First-principles data

Calculations on Bi2SnSe5 in P1 with optB88-vdW yield a V/N of 34.3 A^3/atom.
Calculations on ordered Mg0.75Zn0.25Se in Amm2, no. 38 with r²SCAN yield a V/N of 26.5 A^3/atom.
With GGA-PBEsol, we obtain for AlGa4N2As3 in R3m, no. 160 (+0.5% biaxial strain in the (0001) plane) a V/N of 18.0 A^3/atom.
With r²SCAN, we obtain for Al3CuNbTa in R3m, no. 160 a V/N of 15.0 A^3/atom.
Calculations on indium mononitride with HSE yield a V/N of 15.5 A^3/atom. Experimentally, it has a volume of 15.39 Å³/atom (diffraction).
With HSEsol, we obtain for Ta5Fe in P4/mmm (+1.2% biaxial strain in the (100) plane) a V/N of 16.9 A^3/atom.
With rVV10, we obtain for MoCu2Br6 in R-3, no. 148 (+2.4% biaxial strain in the (0001) plane) a V/N of 27.0 A^3/atom.
With HSEsol, we obtain for Nb4Cr in I4/m a V/N of 16.2 A^3/atom.
Calculations on ReWTa4 in P4/mmm, no. 123 with GGA-PBEsol yield a V/N of 16.7 A^3/atom.
With DFT-LDA, we obtain for Sn7Ge4Si in P3m1, no. 156 a V/N of 29.0 A^3/atom.
With Stillinger-Weber (force field), we obtain for Cd5ZnSe3Te3 in P3m1 a V/N of 29.8 A^3/atom.
With PET-OMAD-S (machine-learned potential), we obtain for Nb2VRh in P4/mmm (+1.5% biaxial strain in the (001) plane) a V/N of 15.7 A^3/atom.
Calculations on ZrAg2TeO6 in R3, no. 146 with r²SCAN yield a V/N of 13.9 A^3/atom.
With MEAM (force field), we obtain for AlN in F-43m (+1% biaxial strain in the (001) plane) a V/N of 10.4 A^3/atom. In the lab, unstrained AlN (P63mc) shows a volume of 10.43 Å³/atom (diffraction).
Calculations on PdNbGe in P-6m2, no. 187 with PET-OMat-S (machine-learned potential) yield a V/N of 16.2 A^3/atom.
With GGA-PBEsol, we obtain for Cu3Mo in Pmmm, no. 47 a V/N of 12.4 A^3/atom.